Simulation summary

Calculations on trigonal Zn7HgSe7Te (space group No. 156) with HSE06 (remark: doubtful: it includes the strain energy of another functional's geometry) yield a heat of formation of -0.74 eV/atom. With mBJ, we obtain for tetragonal KAlTe2 (space group No. 84) (+1.5% equibiaxial strain in (001)) an effective mass of electrons of 1.20 mₑ. With r²SCAN+D3(BJ), we obtain for trigonal Ga7AlSe5S3 (space group No. 156) (under an applied pressure of 2 GPa) a mean atomic volume of 22.2 Å³/atom. With HSE06, we obtain for Ca3YNP2 (space group Immm) a calculated VBM–CBM gap of 1.38 eV. Calculations on AlGaS3 (space group Pmm2) with HSE06 yield a ρ of 2.885 g cm⁻³, a nearest-neighbor distance averaged over all atoms of 2.233 Å, a lattice constant a of 3.679 Å, a lattice parameter b of 11.18 Å, a lattice parameter c of 5.397 Å and an average S-site bond length (first coordination sphere) of 2.280 Å. Calculations on tetragonal PdNi2In (space group No. 119) with r2SCAN yield a D(E) averaged from about 0.2 eV below to about 0.2 eV above E_F of 1.216 states/eV per atom and an average Fermi velocity of 2.203 10⁵ m/s. Calculations on cubic MoNi7 (space group No. 225) with PBEsol yield a mean atomic volume of 11.0 Å³/atom. Calculations on C10H10F6IN2P (space group C2/m) (-1.5% biaxial strain in the (100) plane) with LDA (remark: doubtful) yield a hole conductivity effective mass (directional harmonic mean) of 1.681 mₑ. With r2SCAN, we obtain for tetragonal Fe5CoPd2Ni2 (space group No. 123) a D(E) averaged from about 0.2 eV below to about 0.2 eV above E_F of 0.630 states/eV per atom, a spin polarization near the Fermi level of -57.20 % and a largest local spin magnetic moment μ_spin of 3.258 Bohr magnetons. With rMS-RPBEl, we obtain for La6Mn2InGaS14 (space group P3) (no spin) a calculated VBM–CBM gap of 0.53 eV. Calculations on InGaZnO4 (space group R3m) (+3% biaxial strain in the (11-20) plane) with PBEsol yield a strain energy E_s of 15.62 meV/atom and an average of the two in-plane principal stresses (tension taken as positive) of 7.381 GPa. With mBJ, we obtain for monoclinic Pb3ZrTiSnO9 (space group No. 8) (-0.5% equibiaxial strain in (010)) (remark: doubtful) an effective mass of electrons of 2.31 mₑ. Experiment gives unstrained Y2CoIn8 (P4/mmm) a band gap of 0 eV (a metal, no gap). Calculations on tetragonal Y2CoIn8 (space group No. 123) (cell parameters taken from Sc2CoIn8) with rVV10 yield a calculated VBM–CBM gap of 0.00 eV. With OFR2, we obtain for InGa3N2As2 (space group Cmm2) a heat of formation of -0.16 eV/atom. With vdW-DF2, we obtain for orthorhombic La2Pt (space group No. 62) (remark: doubtful: it includes the strain energy of another functional's geometry) a heat of formation of -0.87 eV/atom. With PBEsol, we obtain for V4FeZn (space group P4/mmm) a ρ of 7.170 g cm⁻³, a nearest-neighbor distance averaged over all atoms of 2.522 Å, a lattice constant a of 2.927 Å, a lattice parameter c of 8.783 Å and an average V-site bond length (first coordination sphere) of 2.666 Å. With PBEsol, we obtain for rhombohedral HfTi2Cr2N5 (space group No. 160) (-1.2% equibiaxial strain in (10-10)) a mean atomic volume of 9.2 Å³/atom. Experiment gives Ni (Fm-3m) a refractive index of 1.85 (at 540 nm). Calculations on cubic nickel (Ni) (space group No. 223) with PBEsol yield a R(589 nm) of 59.67 %, a n(589 nm) of 3.033, an optical extinction coefficient at a wavelength of 589 nm of 3.717, a n(193 nm) of 0.929 and an optical extinction coefficient at a wavelength of 193 nm of 2.068. Calculations on BaCu2P2 (space group I4/mmm) with PBEsol yield a D(E) averaged from about 0.2 eV below to about 0.2 eV above E_F of 0.476 states/eV per atom. Calculations on tetragonal Au2CuP (space group No. 123) with r2SCAN yield a D(E) averaged from about 0.2 eV below to about 0.2 eV above E_F of 0.411 states/eV per atom. Calculations on tetragonal NaCdAsO4 (space group No. 82) (cell parameters taken from NaZnAsO4) with r2SCAN yield an effective mass of electrons of 0.41 mₑ. Calculations on triclinic CuAgAl2S3Te (space group No. 1) (P1 ordering, 67% unlike pairs) with HSE06 yield a calculated VBM–CBM gap of 2.50 eV. Calculations on Li3RhH6 (space group C2/m) with PET-OMat-S (machine-learned potential) yield a bulk modulus of 46 GPa. With LDA, we obtain for Mo4IrCoSi2 (space group P-4m2) a D(E) averaged from about 0.2 eV below to about 0.2 eV above E_F of 0.822 states/eV per atom, a spin polarization near the Fermi level of 22.59 % and a largest local spin magnetic moment μ_spin of 0.686 Bohr magnetons. Calculations on monoclinic Cs2RbTl3I6 (space group No. 12) (-1.2% equibiaxial strain in (001)) with PET-OMat-S (machine-learned potential) yield a strain energy E_s of 0.582 meV/atom and an average of the two in-plane principal stresses (tension taken as positive) of -0.146 GPa. Calculations on trigonal ZrTiSe2Te2 (space group No. 164) with HSE06 yield a D(E) averaged from about 0.2 eV below to about 0.2 eV above E_F of 0.277 states/eV per atom. With PBEsol, we obtain for tetragonal ordered Si0.5Sn0.5 (space group No. 82) ((001) plane strained biaxially by +1.6%, remaining dimensions unchanged) an effective mass of electrons of 0.12 mₑ. Calculations on monoclinic Lu2W2C3 (space group No. 12) with SevenNet-l3i5 (machine-learned potential) yield a heat of formation of -0.40 eV/atom. With r2SCAN, we obtain for tetragonal ZrHf4Co (space group No. 123) a ρ of 11.92 g cm⁻³, a nearest-neighbor distance averaged over all atoms of 2.920 Å, a lattice constant a of 3.170 Å, a lattice parameter c of 11.98 Å and a mean distance between the hafnium site and the 13 closest atoms of 3.101 Å. Calculations on orthorhombic selenium(IV) oxide (SeO2) (space group No. 19) (under an applied pressure of 1 GPa) with r²SCAN+D3(BJ) (remark: doubtful) yield a hole conductivity effective mass (directional harmonic mean) of 4.485 mₑ. Calculations on triclinic C6H5NO2 (space group No. 2) (under an applied pressure of 2 GPa) with M06-SX yield a calculated minimum vertical band gap of 4.681 eV. With HSE06, we obtain for triclinic NiAsO2 (space group No. 1) (FM state) a largest local spin magnetic moment μ_spin of 1.711 Bohr magnetons.